titanium oxide TiO₂ in P3₂21 by PBE => calculated VBM–CBM gap 3.46 eV; vs experiment: TiO2 (anatase, I41/amd): band gap = 3.15 eV
CsMnOF₃ in Pbam by PBE+U => lattice parameter a 7.809 Å, length of lattice vector b 13.02 Å, cell length c 4.154 Å
InGa3O6 in Cm, -1% uniaxial strain along [100] by PBE => maximum first-shell bond length around oxygen 2.221 Å, avg. transverse strain εT 0.295 %
lead zinc telluride PbZnTe₂ in P-4m2 by LDA => V/N 34.8 Å^3/atom
bismuth niobium telluride BiNbTe₄ in Imma, biaxial ε∥ = -0.5%, (010) plane by PET-OMAD-S (machine-learned potential) => E_strained − E_unstrained 0.146 meV per atom, direction-averaged in-plane stress σip (positive for tension) -0.101 GPa
GaAlS3 in R-3 by PBEsol => elastic stiffness c33 169.5 GPa, elastic stiffness c44 30.94 GPa, hole eff. mass (directional harmonic avg.) 0.601 m_e
B2 NiAl in Pm-3m, -1% uniaxial strain along [111] by EAM (force field) (remark: without LO-TO splitting) => top zone-centre optical mode 287 1/cm
SnGeC₂ in Cm by HSE06@PBE => calculated VBM–CBM gap 2.81 eV
HfZr2TiN4 in Pmm2, -1% uniaxial strain along [100] by PBE => average DOS within approximately ±0.2 eV of the Fermi level 0.297 states/eV per atom, E_strained − E_unstrained 1.623 meV per atom, uniaxial stress (tension positive) -4.447 GPa
FePd4 in R-3m by EAM (force field) => V/N 14.2 Å^3/atom
barium lead tin selenide Ba₂PbSnSe₆ in P4/mmm by PBE (remark: doubtful) => average DOS within approximately ±0.2 eV of the Fermi level 0.678 states/eV per atom
NiO in Fm-3m by HSEsol (remark: not the ground state) => total magnetic moment per atom 1.00 Bohr magnetons per atom
skippenite (Bi2Se2Te) in R-3m, +1.6% uniaxial strain along [11-20] by LDA => V/N 29.2 Å^3/atom; vs experiment: unstrained Bi2Se2Te (R-3m): volume = 29.43 Å³/atom (diffraction)
intermetallic WMoCo₆ in P-6m2, uniaxially strained by +2% along [0001], zero transverse strain by PBE => calculated VBM–CBM gap 0.00 eV
Si₅C₄Ge in Imm2 by WC => average DOS within approximately ±0.2 eV of the Fermi level 0.080 states/eV per atom
ZrNbN2 in P4/mmm, -2% uniaxial strain along [110] by r2SCAN => average DOS within approximately ±0.2 eV of the Fermi level 0.424 states/eV per atom, E_strained − E_unstrained 8.773 meV per atom, uniaxial stress (tension positive) -12.82 GPa
CSn₃O₈ in R3m by PBE => hole eff. mass (directional harmonic avg.) 4.064 m_e
MoS2, sheet, -1.6% uniaxial strain in its plane, at right angles to a shortest lattice vector by non-SCC DFTB+LJ (tight binding) => E_strained − E_unstrained 3.477 meV per atom, σ2D (uniaxial, tensile positive) -2.118 N/m
Ge2ZrTiO6 in I4mm by r2SCAN0 => calculated minimum vertical band gap 4.731 eV
intermetallic Zr₄Co₂In₅ in P2/m by PBEsol => calculated VBM–CBM gap 0.00 eV
KCrS2 in R-3m, spins ferromagnetic by PBE => V/N 20.6 Å^3/atom; vs experiment: KCrS2 (R-3m): volume = 19.99 Å³/atom (diffraction)
SnGeTe4, sheet by PBE+D3 => average DOS within approximately ±0.2 eV of the Fermi level 0.660 states/eV per atom
GeSi₂N₄ in P2₁/m by PET-OMat-S (machine-learned potential) => enthalpy of formation -0.80 eV/atom
antifluorite Li2Te in Fm-3m, at 2 GPa by r2SCAN => static relative permittivity 7.4
intermetallic TiWCo₆ in P4/mmm by LDA (remark: doubtful: it includes the strain energy of another functional's geometry) => enthalpy of formation -0.25 eV/atom
Hg3S2Se in Cm by MACE-MPA-0 (machine-learned potential) => lowest Γ-point phonon frequency excluding acoustic modes (imaginary reported as negative) 21.04 1/cm
hcp Cu by PBEsol => lowest Γ-point phonon frequency excluding acoustic modes (imaginary reported as negative) 112.0 1/cm
α-MgSO₄, [010]–[100] shear strain: +5.4% by HSE06@PBE => calculated minimum vertical band gap 7.509 eV
Na₃SbO₄ in P-43n, biaxial ε∥ = +2%, (111) plane by PET-OMat-S (machine-learned potential) => V/N 15.9 Å^3/atom; vs experiment: unstrained Na3SbO4 (P2/c): volume = 12.21 Å³/atom (diffraction)
GaY2BN4 in Cm by PET-OMat-S (machine-learned potential) => lowest Γ-point phonon frequency excluding acoustic modes (imaginary reported as negative) 54.83 1/cm
TaV₂CN₂ in Amm2, biaxial ε∥ = -0.8%, (001) plane by LDA => average DOS within approximately ±0.2 eV of the Fermi level 0.587 states/eV per atom
scandium indium nitride ScInN₂ in C2/m, biaxial ε∥ = +0.8%, (001) plane by PBE => lattice parameter a 10.91 Å, length of lattice vector b 3.296 Å, cell length c 5.610 Å, ρ 6.271 g/cm3, ⟨dNN⟩ 2.284 Å, shortest Sc nearest-neighbour distance 2.268 Å